| crystal | symmetry | case | experiment | method | remark | result |
|---|---|---|---|---|---|---|
| Ag2CdGeSe4 | C2 | - | - | PBEsol | - | a-axis length 8.440 Å; lattice parameter b 11.54 Å; unit-cell parameter c 5.969 Å; theoretical density 5.786 g/cm3; ⟨dNN⟩ 2.479 Å |
| monoclinic Fe₃CoNi₂ | #12 | - | - | SevenNet-0 (machine-learned potential) | - | formation energy -0.05 eV per atom |
| trigonal ordered Mg₀.₂₅Cd₀.₂₅Zn₀.₅O | #156 | -2% uniaxial strain along [11-20] | - | HSE06@PBE | - | calculated Eg (direct) 1.896 eV |
| orthorhombic WTe₃O₁₂ | #25 | - | - | r²SCAN+rVV10 | doubtful | density of states within about 0.4 eV of the Fermi energy 0.170 states/eV per atom |
| orthorhombic CO₂ | #70 | - | CO2 (Pa-3): volume = 14.82 Å³/atom (150 K, diffraction) | PET-OMAD-S+D3(BJ) (machine-learned potential) | - | volume per atom 8.1 A^3/atom |
| BaPbHf2O6 | P4/mmm | - | - | r2SCAN | - | formation energy -3.29 eV per atom |
| orthorhombic WTi₃O₈ | #21 | +3% biaxial strain in the (010) plane, other dimensions held | - | PW91 | - | largest atomic spin magnetic moment 0.389 Bohr magnetons |
| Ge3Si5 | Pmm2 | +4.5% biaxial strain in the (001) plane | - | GFN1-xTB (tight binding) | without LO-TO splitting | maximum zone-center phonon frequency (no LO-TO splitting) 389 cm-1 |
| alpha-LiFePO₄ | - | - | saturation moment per atom = 0.6286 μB (orthorhombic olivine, single crystal, in a saturating field, 5 K, pulsed-field magnetization) | BLYP | not the ground state | net spin moment 0.57 μ_B/atom |
| cubic NaCsGeBr₆ | #216 | - | - | PBEsol+D3 | doubtful | polycrystalline P-wave velocity 2.648 km/s; polycrystalline transverse sound velocity 1.309 km/s; elastic-constant Debye temperature TD 134.2 K |
| orthorhombic ordered Hf₀.₅Ti₀.₅Si | #26 | +2.4% uniaxial strain along [100], other dimensions held | - | optB88-vdW | - | calculated VBM–CBM gap 0.00 eV |
| orthorhombic ordered Cd₀.₂₅Hg₀.₂₅Mg₀.₅Se | #25 | +1.5% shear strain between [010] and [100] | - | PBE | without LO-TO splitting | maximum zone-center phonon frequency (no LO-TO splitting) 269 cm-1 |
| trigonal ordered Cd₀.₅Zn₀.₅Te | #156 | -0.8% uniaxial strain along [1-100] | - | SevenNet-l3i5 (machine-learned potential) | - | volume per atom 32.9 A^3/atom |
| monoclinic GaIn₅N₆ | #8 | - | - | PBE | - | mean distance d_avg of the 4 nearest atoms from the In site 2.178 Å |
| monoclinic ordered TiGe₀.₂₅Si₁.₇₅ | #5 | +2.4% uniaxial strain along [001], other dimensions held | - | PBE | - | ⟨dNN⟩ 2.586 Å; shortest bond length from Ge to its first coordination sphere 2.633 Å; longest Ge–neighbour distance in the first coordination sphere 2.822 Å |
| SnMo2VS8 | P-6m2 | - | - | PBE+D3(BJ) | - | formation energy -0.72 eV per atom |
| trigonal NbSiC₂ | #156 | - | - | PBEsol | - | density of states within about 0.2 eV of the Fermi energy 0.589 states/eV per atom; average vF 3.033 10⁵ m/s |
| rhombohedral InScAsCl | #160 | at 4 GPa | - | rev-vdW-DF2 | - | volume per atom 25.7 A^3/atom |
| monoclinic NbSnS₄ | #10 | at 1 GPa | - | PBE+D3(BJ) | - | density of states within about 0.2 eV of the Fermi energy 0.435 states/eV per atom |
| tetragonal Sr₂BiTaO₆ | #87 | - | - | SevenNet-0 (machine-learned potential) | - | formation energy -2.56 eV per atom |
| orthorhombic LaTaO₄ | - | - | - | revTPSS | doubtful: it includes the strain energy of another functional's geometry | formation energy -3.20 eV per atom |
| rhombohedral PbGe₂C | #160 | +0.8% biaxial strain in the (11-20) plane | - | PBEsol | - | volume per atom 20.9 A^3/atom |
| orthorhombic MnSn₂ | #70 | - | MnSn2 (tetragonal, I4/mcm): ordered moment = 2.3 μB (for Mn, neutron diffraction) | r2SCAN | not the ground state | density of states within about 0.4 eV of the Fermi energy 0.591 states/eV per atom; degree of spin polarisation around EF -30.94 %; largest atomic spin magnetic moment 3.674 Bohr magnetons |
| monoclinic MgCdZnO₃ | #8 | - | - | PBEsol | - | shortest bond length from Zn to its first coordination sphere 1.962 Å; longest Zn–neighbour distance in the first coordination sphere 1.989 Å |